{"formula": "Hf3CN2", "sg": "I4/mmm", "xc": "LDA", "DOS within ~0.2 eV of E_F [states/eV per atom]": 0.233}
{"formula": "C40 titanium disilicide", "observed": "TiSi2 (orthorhombic, Fddd): formation enthalpy -42.9 kcal/mol", "xc": "RPA@r2SCAN", "formation energy per atom [eV/atom]": -0.4}
{"formula": "yttrium monoaluminate", "sg": "P3m1, trigonal", "observed": "YAlO3 (Pnma): longitudinal speed of sound 8.13 km/s (at room temperature, from the elastic moduli and density); YAlO3 (perovskite structure, Pnma): transverse speed of sound 4.57 km/s (polycrystal)", "xc": "PBEsol", "elastic constant C13 [GPa]": 63.40, "elastic constant C33 [GPa]": 75.20, "elastic constant C44 [GPa]": 55.09, "Hill-averaged Poisson ratio": 0.335, "longitudinal sound speed in the polycrystalline material [km s⁻¹]": 5.692, "transverse sound velocity v_t of the polycrystalline aggregate [km s⁻¹]": 2.837}
{"formula": "B5N3P2", "sg": "Imm2, orthorhombic", "xc": "LDA", "formation energy per atom [eV/atom]": -0.7}
{"formula": "ZrTa2Hf3", "sg": "P4/mmm, tetragonal", "xc": "HSE03", "cell volume per atom [Å³ per atom]": 21}
{"formula": "HfOsCoGa", "sg": "F-43m, cubic", "case": "with the lattice vectors of HfFeCoGa", "xc": "r2SCAN", "mean distance to the closest neighbouring atom [Å]": 2.580, "mean Os-site bond distance (CN = 8) [Å]": 2.580}
{"formula": "HfNb2", "sg": "Cmmm, orthorhombic", "case": "with the lattice vectors of TaNb2", "xc": "MS1", "DOS within ~0.2 eV of E_F [states/eV per atom]": 1.388}
{"formula": "Sc7InN8", "sg": "P4/mmm, tetragonal", "xc": "HSE06", "calculated band gap [eV]": 1.1}
{"formula": "Cr4AlInB4", "sg": "C2/m", "xc": "PBEsol", "cell volume per atom [Å³ per atom]": 10}
{"formula": "GaAl5N5Sb", "sg": "R3, rhombohedral", "xc": "PBEsol", "calculated direct band gap [eV]": 0.982}
{"formula": "K2PbSe2O8", "sg": "R-3m, rhombohedral", "xc": "r2SCAN", "maximum phonon frequency at Γ (simulation cell) [cm⁻¹]": 897.4}
{"formula": "Ba2Ag3Ga", "sg": "Pmm2, orthorhombic", "xc": "HSE06", "wavenumber of the lowest-lying optical phonon at the Brillouin zone centre (negative if imaginary) [cm⁻¹]": 57.61}
{"formula": "Ti2VMoN2", "sg": "Imm2, orthorhombic", "xc": "r2SCAN", "formation energy per atom [eV/atom]": -1.0}
{"formula": "ZrCo2As2", "sg": "I4/mmm, tetragonal", "xc": "HSE06", "DOS within ~0.2 eV of E_F [states/eV per atom]": 0.268, "electron spin polarization in an energy window around E_F [%]": -22.56, "largest atomic spin magnetic moment [μB]": 0.977}
{"formula": "Ni2As", "sg": "P4/nmm", "case": "on the lattice of Cu2As", "xc": "rev-vdW-DF2", "DOS within ~0.2 eV of E_F [states/eV per atom]": 0.996}
{"formula": "KCuTe", "sg": "P-6m2", "xc": "PBEsol", "remark": "doubtful", "ε_s": 11}
{"formula": "KNaTeBr4Cl2", "sg": "C2, monoclinic", "xc": "HSE12", "wavenumber of the lowest-lying optical phonon at the Brillouin zone centre (negative if imaginary) [cm⁻¹]": 21.01}
{"formula": "ScTe2", "sg": "C2/m, monoclinic", "xc": "HSE06", "cell volume per atom [Å³ per atom]": 27}
{"formula": "Cd2Si2PSb3", "sg": "C2", "xc": "MACE-MPA-0 (machine-learned potential)", "remark": "without LO-TO splitting", "highest optical phonon frequency at Γ [cm⁻¹]": 351}
{"formula": "D022 vanadium trialuminide", "case": "-0.5% (110) biaxial strain", "xc": "HSE06", "remark": "without LO-TO splitting", "highest optical phonon frequency at Γ [cm⁻¹]": 410}
{"formula": "lanthanum orthotantalate", "sg": "I41/a, tetragonal", "observed": "LaTaO4 (monoclinic P21/c): electronic permittivity 4.63 (ceramic, 300 K, infrared reflectivity fit)", "xc": "PBEsol", "wavenumber of the lowest-lying optical phonon at the Brillouin zone centre (negative if imaginary) [cm⁻¹]": 57.91, "average high-frequency dielectric constant": 4.569, "directionally averaged long-wavelength refractive index": 2.138, "optical anisotropy Δn (n_e − n_o)": -0.035}
{"formula": "Cd4S3Se", "sg": "I4/mmm", "case": "+2% uniaxial strain along [100], other dimensions held", "xc": "PBEsol", "wavenumber of the lowest-lying optical phonon at the Brillouin zone centre (negative if imaginary) [cm⁻¹]": 38.86}
{"formula": "Ru2Ge", "sg": "Immm, orthorhombic", "xc": "HSE06", "calculated band gap [eV]": 0.0}
{"formula": "Cs2FBr", "sg": "R-3m", "xc": "PBEsol", "calculated direct band gap [eV]": 4.371}